DFT results

[DFT-PBE] Zr2Ni3Ge2Si2 (Cmce, No. 64): V/N = 14.4 A^3/atom
[PBEsol+D3] CuPt-type copper gallium sulfide: V/N = 16.7 A^3/atom [measured: CuGaS2 (I-42d): volume = 18.75 Å³/atom (diffraction)]